Computed values

We ran GGA-PBEsol on Cs₄ZnCl₆ (No. 229) (at 1.5 gigapascals) (remark: without LO-TO splitting) and found that its highest zone-center phonon is 204 cm-1.
We ran vdW-DF on NiSn4 (Ccce) and found that its computed band gap is 0.00 eV.
We ran GGA-PBEsol on Mo₃AlC₂ MAX phase (+2.4% (0001) biaxial strain) and found that its volume is 12.6 Å³/atom.
When cubic PbHfO₃ (No. 221) (at 4 gigapascals) is calculated with GGA-PBE, the hole mass (harmonic mean over directions) is 0.479 m_e.
In experiments on unstrained Sb8Te9 (R-3m), a = 4.274, c = 102.69 Å (293 K, diffraction). When Sb₈Te₉ (No. 166) (-2% axial strain in the [112̄0] direction) is calculated with PBE+D3(BJ), the lattice constant c is 101.1 Å, the density is 6.668 g/cm³, the mean distance to the nearest neighbour is 3.008 Å, the shortest distance from Te to its first shell of neighbours is 2.989 Å, the longest distance from Te to its first shell of neighbours is 3.156 Å and the mean transverse strain is 0.674 %.
When Sn₂Si₅C₂Ge₅ (No. 160) (-1% axial strain in the [0001] direction) is calculated with GGA-PBE, the lattice constant a is 3.854 Å, the lattice constant c is 66.20 Å, the density is 4.474 g/cm³, the mean distance to the nearest neighbour is 2.273 Å, the shortest distance from Si to its first shell of neighbours is 1.903 Å and the longest distance from Si to its first shell of neighbours is 2.405 Å.
We ran r2SCAN meta-GGA on FePd (No. 221) (remark: not the ground state) and found that its volume is 14.1 Å³/atom.
When an ultrathin sheet of MoSe₂ is calculated with r²SCAN+rVV10, the ionization potential is 5.58 eV.
When GeSi₅N₈ (No. 6) (-1.2% (100) biaxial strain) is calculated with GFN1-xTB (tight binding), the computed smallest direct gap is 4.234 eV.
We ran GGA-PBEsol on ScTlS2 (P63/mmc) and found that its hole mass (harmonic mean over directions) is 0.304 m_e.
When FeSe (No. 67) (+1.2% (001) biaxial strain) is calculated with DFT-LDA, the magnetic moment is 0.00 μB/atom.
Experimentally, CsVMo2O8 (P-3m1) at ambient pressure has a volume of 18.45 Å³/atom (diffraction). When CsVMo₂O₈ (No. 164) (at 2 gigapascals) is calculated with PBE+U, the volume is 18.0 Å³/atom.
Experimentally, SnO2 (P42/mnm) has a band gap of 3.5 eV (rutile). When rutile SnO2 (P42/mnm) is calculated with WC, the computed smallest direct gap is 0.963 eV.
We ran AM05 on Ge4SSeTe2 (Pm) (-1.5% biaxial strain in the (010) plane) and found that its volume is 23.7 Å³/atom.
When BaFe₂ZrO₆ (No. 123) is calculated with PET-OMat-S (machine-learned potential), the shear modulus (Hill average) is 55.01 GPa, the Young's modulus (Hill average) is 146.7 GPa, the elastic constant C11 is 244.3 GPa, the elastic constant C12 is 123.7 GPa, the elastic constant C13 is 82.13 GPa and the elastic constant C33 is 260.1 GPa.
In experiments on PdBi2 (C2/m), the band gap is 0 eV (a metal, no gap). When PdBi₂ (No. 157) is calculated with WC, the computed band gap is 0.00 eV.